Computed values

When γ-CuBr is calculated with DFT-r2SCAN, the average volume per atom is 22.6 Å^3/atom. When it is measured, the volume is 23.03 Å³/atom (diffraction).
When the (100) surface plane of WTiO4 (space group Pmma) (7.9 Å slab) is calculated with PET-MAD-S 1.6 (machine-learned potential), the surface energy γ is 1.20 J m-2.
We ran WC on O_F (next to 1 Co) in NaCoF4 (space group Cmmm) (x_O = 25%) and found that its calculated largest spacing between adjacent energy levels near the Fermi level is 0.570 eV and its calculated E_gap (HOMO-LUMO) is 0.570 eV.
We ran r2SCAN+D4 on a 2D slab of ordered Sb2Se0.5S2.5 (space group Cm) (1-layer slab) (remark: doubtful) and found that its electron affinity is 4.80 eV.
When CoNiSi4 (space group R-3m) is calculated with DFT (LDA), the DOS within ~0.4 eV of EF is 0.211 states/eV per atom.
We ran PBEsol+D3 on the (11-20) surface of wurtzite AlP (space group P63mc) (9.7 Å film) and found that its VBM depth below vacuum is 5.78 eV.
When Ag_Rh in AlRhCo2 (space group Pmmm) (x_Ag = 25%) is calculated with DFT-PBEsol, the DOS within ~0.4 eV of EF is 1.298 states/eV per atom, the spin polarisation of the electronic states near the Fermi level is -44.92 %, the net spin magnetization integrated over the cell is 10.19 μB and the largest local magnetic moment (spin contribution) is 1.129 μB.
We ran DFT (LDA) on the (110) surface plane of c-BN (6.4 Å slab) and found that its VBM depth below vacuum is 6.86 eV.